Computed values

PBEsol run on LiFe6Ge4 (R-3m) finished: lattice constant a = 4.960 Å, lattice constant c = 19.14 Å, density = 7.725 g/cm³, mean distance to the nearest neighbour = 2.426 Å, mean distance from Ge to its 6 nearest neighbours = 2.462 Å [measured: a = 5.045, c = 19.66 Å (diffraction); LiFe6Ge4 (monoclinic, C2/m): density = 7.1 g/cm³ (directly measured, not X-ray density)]
revPBE run on rutile VO2 (P42/mnm), (001) surface, 5.6 Å film (remark: doubtful: it includes the strain energy of another functional's geometry) finished: surface energy = 0.84 J/m2
LDA run on 1T-HfS2 (P-3m1), sheet, 1 layer finished: ionization potential = 6.30 eV
HSE06+D3(BJ) run on Ga5PAs4 (R3m), (11-20) surface, 4.0 Å film finished: calculated smallest direct gap = 2.495 eV [measured: bulk Ga5PAs4 (alloy, F-43m): band gap = 1.62 eV (300 K)]
PBEsol run on TiMoN2 (P-3m1), (10-10) surface, film 7.4 angstroms in thickness finished: mean distance to the nearest neighbour = 2.067 Å, distance between the film's outermost nuclei = 6.117 Å, shortest distance between two atoms = 1.982 Å
PET-OMAD-S (machine-learned potential) run on Sb4Se3Te3 (P-1), (110) surface, 14.0 Å film finished: surface energy = 0.25 J/m2
rSCAN run on BC8 Ge, (110) surface, hydrogen-terminated film, 4.9 Å thick finished: electron affinity = 3.37 eV
PBEsol run on TiGaSb (Fdd2), (100) surface, film 6.6 angstroms in thickness finished: surface energy = 1.41 J/m2
EAM (force field) run on Ag3W (Fm-3m) (remark: doubtful: the cell and its end members may not have kept one structure) finished: energy of mixing from W and Ag in the Im-3m structure = 570.7 meV/atom
PBEsol run on ordered Al0.5Ga0.5BP2 (P3m1), neutral aluminum-on-boron antisite (site 1 of 2), 32-site supercell finished: mean outward shift of the defect site's first shell of neighbours = 0.222 Å, largest shift of a host atom = 0.299 Å
PET-MAD-S 1.6 (machine-learned potential) run on cubic ZnTe, (110) surface, film 10.9 angstroms in thickness finished: surface energy = 0.35 J/m2 [measured: surface energy = 0.56 J/m² ((110) face, fracture energy, fracture experiments)]
PBEsol run on MgCd2Pr (Fm-3m) finished: magnetic moment = 0.58 μB/atom
r2SCAN run on VWSi4 (Cmmm), (010) surface, film 11.7 angstroms in thickness (remark: doubtful: it includes the strain energy of another functional's geometry) finished: surface energy = 2.45 J/m2
PBE run on ordered Mg0.2Zn0.8Te (R3m), (11-20) surface, film 6.6 angstroms in thickness finished: ionization potential = 5.33 eV
PBEsol run on Cd2PI (P3m1) finished: formation energy = -0.25 eV/atom
PW91 run on NiCu4 (C2/m), (100) surface, 10.7 Å film (remark: doubtful: it includes the strain energy of another functional's geometry) finished: surface energy = 2.03 J/m2
PET-MAD-S 1.6 (machine-learned potential) run on WGeSi (P4/nmm), (100) surface, 8.1 Å film finished: surface energy = 2.41 J/m2
PBE run on Pd5CdSe (P4/mmm), magnesium at the cadmium position, site fraction 1/4 finished: lattice constant a = 4.057 Å, lattice constant c = 7.115 Å, mean distance from the doped site to its 12 nearest neighbours = 2.841 Å, change in volume per atom = -0.654 %
r2SCAN run on Tl3NbSe4 (I-43m), molybdenum at the niobium position, site fraction 1/4 (remark: doubtful: it includes the strain energy of another functional's geometry) finished: substitution energy = 2.06 eV
PBE run on TaPbS2 (P63/mmc), neutral lead-on-sulfur antisite, relative to the pure elements, supercell of 32 atoms (remark: doubtful: it includes the strain energy of another functional's geometry) finished: formation energy = 4.05 eV
PBEsol run on TaWMo (I4mm), (110) surface, 6.7 Å film finished: density of states within about 0.2 eV of the Fermi level = 0.997 states/eV per atom
PBE run on ZnAlGaSe4 (I-4) finished: static dielectric constant = 10.1
revPBE+D3(BJ) run on ordered Si2.5Ge0.5N4 (Pm), oxygen at the nitrogen position (site 3 of 8), site fraction 1/16 finished: net spin moment of the cell = 1 μB, largest spin moment on one atom = 0.683 μB
r²SCAN+D3(BJ) run on LiTi2O4 (Imm2), (010) surface, film 10.0 angstroms in thickness (remark: doubtful) finished: density of states within about 0.2 eV of the Fermi level = 0.100 states/eV per atom
r2SCAN run on AuTeI (P21/c), (001) surface, film 14.3 angstroms in thickness finished: mean distance to the nearest neighbour = 2.647 Å, distance between the film's outermost nuclei = 14.47 Å, shortest distance between two atoms = 2.568 Å
PBEsol run on In2AlSb3 (I-4m2), (100) surface, film 9.1 angstroms in thickness finished: calculated smallest direct gap = 0.788 eV
PET-MAD-S 1.6 (machine-learned potential) run on HgTe (F-43m) finished: shear modulus (Hill average) = 8.85 GPa, Young's modulus (Hill average) = 24.62 GPa, elastic constant C11 = 43.15 GPa, elastic constant C12 = 35.26 GPa, elastic constant C44 = 15.06 GPa, Poisson's ratio (Hill average) = 0.392 [measured: shear modulus = 14.7 GPa, Young's modulus = 39.4 GPa (290 K, Hill average from single-crystal stiffnesses), C11 = 54.8 GPa (zincblende, 290 K), C12 = 36.6 GPa (cubic), C44 = 20.4 GPa (single crystal, 290 K), Poisson's ratio = 0.344 (isotropic average of measured elastic constants)]
HSE06 run on SrCaPBr, (110) thin film, with a thickness of about 9 Å, orientation given in the ordered crystal's own axes finished: electron affinity = 2.34 eV
PBE run on MgZr2TiBi2 (Immm), (100) surface, 4.2 Å film finished: density of states within about 0.2 eV of the Fermi level = 1.223 states/eV per atom
PET-OMat-S (machine-learned potential) run on ordered Si0.125Ge0.875 (P-43m) finished: formation energy = 0.01 eV/atom
PBEsol run on BAlP2 (R3m) finished: calculated smallest direct gap = 1.443 eV
PBEsol run on K2Y2SO3 (Pm) finished: density = 3.804 g/cm³, mean distance to the nearest neighbour = 2.455 Å, lattice constant a = 6.148 Å, lattice constant b = 3.568 Å, lattice constant c = 7.063 Å, β of the conventional cell = 108.8 °